fcc elemental tantalum
functional: DFT (PBEsol)
average DOS within approximately ±0.2 eV of the Fermi level: 1.201 states/eV per atom
mean Fermi speed: 5.737 10⁵ m/s

HfTaMoC3 (C2/c)
functional: DFT (PBE)
E$_{f}$: -0.54 eV/atom

wurtzite CdSe (P63mc), -0.8% biaxial strain in the (11-20) plane
functional: PBE+D3(BJ)
remark: without LO-TO splitting
highest optical phonon frequency at Γ: 189 cm⁻¹

Pb$_{3}$HfZrTiO$_{9}$ (No. 156)
functional: revPBE
average volume per atom: 14.3 Å^3/atom

Au2In6Sn (P-3m1), P-3m1 order with 17% unlike pairs
functional: DFT (PBE)
remark: doubtful
average DOS within approximately ±0.4 eV of the Fermi level: 0.330 states/eV per atom

CrMoO$_{6}$ (No. 123), at the lattice parameters of WMoO$_{6}$
functional: DFT (PBE)
average DOS within approximately ±0.2 eV of the Fermi level: 0.504 states/eV per atom
maximum site-projected spin moment: 0.345 Bohr magnetons

ZrNbN$_{2}$ (No. 156)
functional: DFT (PBEsol)
average volume per atom: 11.1 Å^3/atom

PrN (Fm-3m)
functional: DFT (r2SCAN)
remark: doubtful: the cell isn't fully relaxed
average volume per atom: 16.6 Å^3/atom
experiment: volume = 17.12 Å³/atom (diffraction)

Si$_{2}$CGe (No. 25)
functional: r²SCAN+rVV10
average DOS within approximately ±0.2 eV of the Fermi level: 0.102 states/eV per atom

ordered Ba$_{0.5}$Sr$_{0.5}$TiO$_{3}$ (No. 6), under an applied pressure of 6 GPa
functional: BLYP
average volume per atom: 12.7 Å^3/atom

VSiC$_{2}$ (No. 186)
functional: PET-OMat-S (machine-learned potential)
lowest zone-center optical phonon frequency (negative if imaginary): 99.03 cm⁻¹

InGa$_{2}$P$_{2}$Sb (No. 156)
functional: PET-MAD-S 1.6 (machine-learned potential)
E$_{f}$: -0.26 eV/atom

BaPbZr$_{2}$O$_{6}$ (No. 38)
functional: MACE-MPA-0 (machine-learned potential)
E$_{f}$: -2.98 eV/atom

Cd5ZnO6 (P-3m1)
functional: DFT-LDA
mass density: 8.300 g cm⁻³
mean NN distance: 2.280 Å
unit-cell edge length a: 3.234 Å
cell length c: 15.98 Å
mean Cd-site bond distance (CN = 6): 2.320 Å

lithium bismuthate (No. 161)
functional: GW (G₀W₀@PBE)
calculated energy gap: 1.57 eV
experiment: LiBiO3 (Pccn): optical gap = 1.8 eV (diffuse reflectance)

Co$_{3}$Ni$_{4}$Cu (No. 156)
functional: EAM (force field)
average volume per atom: 11.1 Å^3/atom